Computed values

BEEF-vdW gives Ag3Si (silver silicide) (Cmmm, No. 65) a calculated band-gap energy of 0.00 eV.
hybrid DFT (HSE06) predicts that OsSi2 (P4/mmm) has a calculated band-gap energy of 0.00 eV. Measurements on OsSi2 (Cmce) find a band gap of 1.4 eV (thermal activation of high-temperature resistivity).